Calculated properties

## chiolite Na5Al3F14
SCAN results
computed electronic band gap: 7.8 eV

## rhombohedral MnPSe3 (manganese selenophosphate) (#148)
PBE0 results
V/N: 27 Å³/atom

## monoclinic SrGa2O4 (strontium gallate) (#14)
DFT (LDA) results
V/N: 14 Å³/atom
expt.: volume 14.42 Å³/atom (diffraction)

## cubic Laves phase LaIr2
revPBE+D3 results
cell length a: 7.628 Å
expt.: a = 7.694 Å (single crystal, single-crystal X-ray diffraction)